Calculated properties

With rev-vdW-DF2, we obtain for monoclinic ScGa7Se20 (Cm) a calculated band gap of 1.03 eV.
Calculations on cubic Ge3P4 (P-43m) with HSE06 hybrid DFT yield a calculated band gap of 0.72 eV.
With G0W0 with spin-orbit coupling, we obtain for orthorhombic TlIn2GaTe4 (I222) a calculated band gap of 0.67 eV.
With HSE06 hybrid DFT, we obtain for orthorhombic SrNb8O14 (Pbam) a calculated band gap of 0.93 eV.
With r2SCAN meta-GGA, we obtain for BaRh2Si9 (C2/c) a calculated band gap of 0.14 eV.
Calculations on rhombohedral indium(III) hydroxide (R-3) with HSE06 hybrid DFT yield a calculated band gap of 4.63 eV. In experiments on In(OH)3 (Im-3), the band gap is 5.15 eV.
Calculations on orthorhombic Pr3GaO6 (Cmc21) with r2SCAN meta-GGA (remark: 4f levels left out) yield a calculated band gap of 4.28 eV.
Calculations on orthorhombic K2Cu2GeSe4 (Ibam) with HSE06 hybrid DFT yield a calculated band gap of 1.73 eV.
Calculations on BaGeN2 (Pbca) with DD-r2SCANH with r2SCAN's spin-orbit coupling yield a calculated band gap of 4.24 eV.
Calculations on MgHgZn2Se4 (I-42m) with DD-r2SCANH with spin-orbit coupling yield a calculated band gap of 2.32 eV.
Calculations on monoclinic Ba2Y2O5 (C2/m) with G0W0 with spin-orbit coupling yield a calculated band gap of 4.84 eV.
Calculations on tetragonal ordered ZnSe0.8S0.2 (I-4) with DD-r2SCANH with spin-orbit coupling yield a calculated band gap of 2.95 eV. Experimentally, ZnSe0.8S0.2 (P63mc) has a band gap of 2.84 eV (nanostructure, UV-vis absorption edge).
Calculations on triclinic Ag24RhP7Te32 (P1) with HSE06 hybrid DFT yield a calculated band gap of 0.52 eV.
With HSE06 hybrid DFT, we obtain for double perovskite Ba2YBiO6 a calculated band gap of 3.94 eV.
Calculations on monoclinic Bi8Ge7NbTe20 (Cm) with HSE06 hybrid DFT yield a calculated band gap of 0.51 eV.
Calculations on TlCdI3 (Pnma) with HSE06 hybrid DFT yield a calculated band gap of 3.01 eV.
Calculations on La2TiO5 (Pnma) with HSEsol yield a calculated band gap of 5.20 eV.
With r2SCAN+rVV10, we obtain for palmierite-type strontium orthophosphate a calculated band gap of 6.48 eV.
With HSE06 hybrid DFT, we obtain for trigonal K2BaMg(PO4)2 (P-3m1) a calculated band gap of 7.23 eV.
With HSE06 hybrid DFT, we obtain for rhombohedral NaDySe2 (R-3m) (remark: 4f levels left out) a calculated band gap of 2.62 eV.
With r2SCAN meta-GGA, we obtain for orthorhombic MnFe14Ge (Cmmm) a calculated band gap of 0.00 eV.
Calculations on spinel titanium(IV) sulfide (start: HSE06) with GW (G₀W₀@HSE06) yield a calculated band gap of 0.41 eV. When TiS2 (C6, P-3m1) is measured, the optical gap is 0.7 eV (298 K, Ti1+xS2, x near 0).
Calculations on monoclinic LuMoO4 (C2/c) with HSE06 hybrid DFT yield a calculated band gap of 1.51 eV.
Calculations on hexagonal YNbN2 (P63/mmc) with r2SCAN meta-GGA yield a calculated band gap of 0.07 eV.
With HSE06 hybrid DFT, we obtain for MgHgZn2S4 (I-4) a calculated band gap of 2.61 eV.
Calculations on orthorhombic lead difluoride (start: r²SCAN) with GW (G₀W₀@r2SCAN) yield a calculated band gap of 6.83 eV. As measured, PbF2 (Fm-3m) has a band gap of 5.84 eV (298 K, reflectance).
With HSE06 hybrid DFT, we obtain for monoclinic Ga3AsS3 (Cm) a calculated band gap of 1.86 eV.
With r2SCAN+rVV10, we obtain for trigonal CaCd2Sb2 (P-3m1) a calculated band gap of 0.56 eV.
Calculations on cubic Ca7MgF16 (F-43m) (spin-restricted) with PBE0 yield a calculated band gap of 10.02 eV.
With HSE06+D3, we obtain for monoclinic AgCdAlTe3 (Cc) a calculated band gap of 1.82 eV.
Calculations on Sr5Ga6O14 (P21/c) with HSE06 hybrid DFT yield a calculated band gap of 4.76 eV.
Calculations on rhombohedral RbBS2 (R-3c) with r2SCAN+rVV10 yield a calculated band gap of 3.10 eV.